* hafnium niobium arsenide HfNbAs [No. 129]: MS-PBEl density of states within about 0.2 eV of the Fermi level 0.549 states/eV per atom
* palladium platinum bromide PdPtBr₆ [No. 148]: HSE06 volume 25.9 Å³/atom
* BrCl₅Cs₂Pb₂ [No. 8]: r2SCAN lowest optical phonon at the zone centre (negative if imaginary) 25.42 cm⁻¹, mean electronic relative permittivity 3.361, long-wavelength refractive index (mean over directions) 1.833
* tetragonal FOY: AM05 calculated smallest direct gap 5.428 eV; vs measured: FOY (R-3m): band gap = 7.2 eV (powder)
* AlCCl₄CuO [No. 2]: r2SCAN+D3(BJ) (remark: doubtful: the cell may not be fully relaxed) calculated band gap 4.04 eV
* lithium hafnium iodide Li₂HfI₆ [No. 148]: rVV10 volume 33.9 Å³/atom
* calcium nickel phosphide Ca₂NiP [No. 38]: LDA volume 20.2 Å³/atom
* Ba-Mg-Zn-Ga compound BaMgZnGa₂ [No. 22]: PBEsol+D3(BJ) density of states within about 0.4 eV of the Fermi level 0.508 states/eV per atom
* TiNbSe4 [P2/m], -1% biaxial strain in the (001) plane: GFN1-xTB (tight binding) (remark: doubtful: it relaxed to a cell whose proportions differ from the given one's by over 8%) lowest optical phonon at the zone centre (negative if imaginary) 70.23 cm⁻¹
* ordered Zr₀.₇₅Ti₀.₂₅Se₂ [No. 8]: PBEsol volume 21.9 Å³/atom
* hafnium niobium molybdenum nitride HfNbMo₂N₄ [No. 10]: PBEsol lowest optical phonon at the zone centre (negative if imaginary) 111.5 cm⁻¹, electron-phonon coupling constant λ 0.701, electrons' mean free path at 300 K 3.835 nm
* ordered TaSe₀.₇₅S₁.₂₅ [No. 8]: r2SCAN+D3(BJ) volume 20.4 Å³/atom
* O₆SiSnZn₂ [No. 146]: r2SCAN+D3(BJ)-ATM calculated band gap 2.91 eV
* AsPd₅Si [No. 123]: LDA density of states within about 0.2 eV of the Fermi level 0.426 states/eV per atom
* zirconium sulfide ZrS₂ [No. 12]: r2SCAN mean electronic relative permittivity 9.205, long-wavelength refractive index (mean over directions) 3.034; vs measured: ZrS2 (CdI2 type, P-3m1): electronic permittivity = 9.23 (in the basal plane, 298 K, infrared reflectance); ZrS2 (P-3m1): refractive index = 1.74 (along c)
* BeTe [F-43m], -2.25% uniaxial strain along [110]: TASK calculated smallest direct gap 4.450 eV; vs measured: unstrained BeTe (zinc blende, F-43m): smallest direct gap = 4.1 eV (300 K, optical reflection)
* Nb-Zn-Pt compound NbZn₃Pt₄ [No. 139]: HSE06 bulk modulus 203 GPa
* PbSSeZn [No. 186], at 1 GPa: HSE06 calculated band gap 1.14 eV
* Pb₂SeSnTe₃Zn [No. 6]: rev-vdW-DF2 calculated band gap 0.43 eV
* calcium magnesium silicide CaMgSi [No. 129]: PET-OMAD-S (machine-learned potential) lowest optical phonon at the zone centre (negative if imaginary) 141.0 cm⁻¹
* F₂HNa₃ [No. 71]: RS-DDH calculated smallest direct gap 9.284 eV
* BaCoNPdSr [No. 74]: SevenNet-0 (machine-learned potential) shear modulus (Hill average) 22.02 GPa, Young's modulus (Hill average) 58.67 GPa, highest zone-centre vibration of the computed cell 817.0 cm⁻¹, Poisson's ratio (Hill average) 0.332, longitudinal speed of sound in a polycrystal 3.827 km/s, transverse speed of sound in a polycrystal 1.919 km/s
* strontium magnesium sulfide Sr₂MgS₃ [No. 164]: PBEsol volume 23.3 Å³/atom
* LaLuAg2Cu2Zn6 [Imm2], +1.6% biaxial strain in the (010) plane: HSE06 calculated band gap 0.00 eV